Computed values

## hexagonal ordered NaMg0.5Hg0.5 [P63/mmc]
vdW-DF-cx results
density of states within about 0.2 eV of the Fermi level: 0.471 states/eV per atom
shear modulus (Hill average): 6.63 GPa
Young's modulus (Hill average): 18.40 GPa
elastic constant C11: 38.48 GPa
elastic constant C12: 31.19 GPa
elastic constant C13: 17.27 GPa

## ReSnS4, two-dimensional crystal
DFT-PBEsol results
density of states within about 0.2 eV of the Fermi level: 0.194 states/eV per atom

## trigonal Y2AsTe2S [P-3m1]
revPBE results
density of states within about 0.2 eV of the Fermi level: 0.845 states/eV per atom

## HfMoN2Cl2, sheet
DFT-PBEsol results
density of states within about 0.2 eV of the Fermi level: 0.341 states/eV per atom

## HgSbSe2 [R-3m], on the lattice of HgSbS2
rVV10 results
density of states within about 0.2 eV of the Fermi level: 0.467 states/eV per atom
mean Fermi velocity: 7.283 10⁵ m/s

## monoclinic Ti5CN4 [C2/m]
DFT-PBEsol results
density of states within about 0.2 eV of the Fermi level: 0.349 states/eV per atom

## trigonal SnNbC2 [P-3m1]
DFT-PBEsol results
density of states within about 0.2 eV of the Fermi level: 0.214 states/eV per atom

## orthorhombic AlGaFe4B4 [Cmmm], ferromagnetic
DFT-PBE results
density of states within about 0.2 eV of the Fermi level: 0.374 states/eV per atom
spin polarisation near the Fermi level: -1.62 %
largest spin moment on one atom: 1.375 μB

## cubic Co3VN [Pm-3m], (001) biaxial strain, ε = +0.5%
DFT-PBE results
density of states within about 0.2 eV of the Fermi level: 1.082 states/eV per atom
spin polarisation near the Fermi level: 37.77 %
largest spin moment on one atom: 1.212 μB
energy relative to the unstrained cell: 0.646 meV/atom
mean in-plane stress, positive in tension: 2.216 GPa

## orthorhombic VYO3 [Imma], uniaxial [010] strain of +2%
WC results
density of states within about 0.2 eV of the Fermi level: 0.510 states/eV per atom
spin polarisation near the Fermi level: 99.46 %
largest spin moment on one atom: 1.414 μB
lab value: unstrained VYO3 (low-temperature perovskite phase (below 75 K), Pnma): ordered moment = 1.72 μB (single crystal, for V, neutron diffraction magnetic refinement)

## ZrTaSi2 [P21/m]
DFT-PBE results
density of states within about 0.2 eV of the Fermi level: 0.459 states/eV per atom

## tetragonal Ni2CaP2 [I4/mmm], fixed LaNi2P2 cell
DFT-PBEsol results
density of states within about 0.2 eV of the Fermi level: 0.472 states/eV per atom
Drude plasma energy (mean over directions): 4.497 eV
Drude plasma energy (in the basal plane): 4.217 eV
Drude plasma energy (along c): 5.010 eV
resistivity times mean free path, ρλ (mean over directions): 12.76 10⁻¹⁶ Ω m²
resistivity times mean free path, ρλ (in the basal plane): 14.04 10⁻¹⁶ Ω m²

## hexagonal WTaS4 [P-6m2], (0001) biaxial strain, ε = -2%
PBE+D3(BJ) results
density of states within about 0.2 eV of the Fermi level: 0.383 states/eV per atom
energy relative to the unstrained cell: 13.61 meV/atom
mean in-plane stress, positive in tension: -6.064 GPa

## hexagonal ordered Ru2Ge0.5Si0.5 [P-6m2]
DFT (r2SCAN) results
density of states within about 0.2 eV of the Fermi level: 0.901 states/eV per atom
spin polarisation near the Fermi level: -47.55 %
largest spin moment on one atom: 1.025 μB

## diamond cubic tin
DFT (LDA) results
density of states within about 0.2 eV of the Fermi level: 0.081 states/eV per atom

## rhombohedral ZrSi4CGe4 [R3m]
LDA+SOC results
density of states within about 0.2 eV of the Fermi level: 0.471 states/eV per atom

## AuTe2I [Pmma]
PW91 results
remark: doubtful
density of states within about 0.2 eV of the Fermi level: 0.113 states/eV per atom

## cubic Ag3V [Pm-3m], uniaxial [111] strain of -1%
PW91 results
density of states within about 0.2 eV of the Fermi level: 0.705 states/eV per atom
mean Fermi velocity: 3.340 10⁵ m/s
spin polarisation near the Fermi level: 32.30 %
largest spin moment on one atom: 2.618 μB

## ordered NiSe0.5Te0.5, two-dimensional crystal
DFT-PBEsol results
density of states within about 0.2 eV of the Fermi level: 0.895 states/eV per atom

## cubic germanium (Ge) [Ia-3]
GFN1-xTB (tight binding) results
density of states within about 0.2 eV of the Fermi level: 0.176 states/eV per atom
energy relative to the lonsdaleite structure: 130.3 meV/atom

## Nb3Al5 [Pmmm], +1.5% biaxial strain in the (001) plane
rSCAN results
density of states within about 0.2 eV of the Fermi level: 0.487 states/eV per atom

## cubic AlYSe3 [Pm-3m], under 2.5 GPa
DFT (LDA) results
density of states within about 0.2 eV of the Fermi level: 0.218 states/eV per atom

## trigonal WTaZrN3 [P3m1], under 5 GPa
DFT-PBEsol results
density of states within about 0.2 eV of the Fermi level: 0.425 states/eV per atom

## CdSiSe2 [P-6m2]
DFT-PBEsol results
density of states within about 0.2 eV of the Fermi level: 0.253 states/eV per atom

## orthorhombic ordered W0.6Mo0.4 [Fmmm], (001) biaxial strain, ε = -2%
SCAN results
density of states within about 0.2 eV of the Fermi level: 0.483 states/eV per atom

## monoclinic ordered In0.5Ga0.5 [C2/m]
revPBE results
density of states within about 0.2 eV of the Fermi level: 0.414 states/eV per atom
mean Fermi velocity: 13.21 10⁵ m/s
energy relative to the CsCl type structure: 9.80 meV/atom

## tetragonal Pd3Ag3Au2 [P4mm]
PW91 results
remark: doubtful
density of states within about 0.2 eV of the Fermi level: 0.382 states/eV per atom

## Si2CGe [Pmn21]
TPSS results
density of states within about 0.2 eV of the Fermi level: 0.122 states/eV per atom

## trigonal GeReS2Se2 [P3m1]
rev-vdW-DF2 results
density of states within about 0.2 eV of the Fermi level: 0.635 states/eV per atom
spin polarisation near the Fermi level: 60.24 %
largest spin moment on one atom: 0.669 μB

## tetragonal Pd3Pt2Co3 [P4mm]
rSCAN results
density of states within about 0.2 eV of the Fermi level: 0.738 states/eV per atom
spin polarisation near the Fermi level: -52.95 %
largest spin moment on one atom: 2.121 μB

## trigonal PbAg2GeO4 [P-3m1], under 2 GPa
DFT (LDA) results
density of states within about 0.2 eV of the Fermi level: 0.365 states/eV per atom

## CrFe3 [R-3m]
DFT-PBE results
remark: not the ground state
density of states within about 0.2 eV of the Fermi level: 1.396 states/eV per atom
mean Fermi velocity: 2.991 10⁵ m/s
spin polarisation near the Fermi level: 11.34 %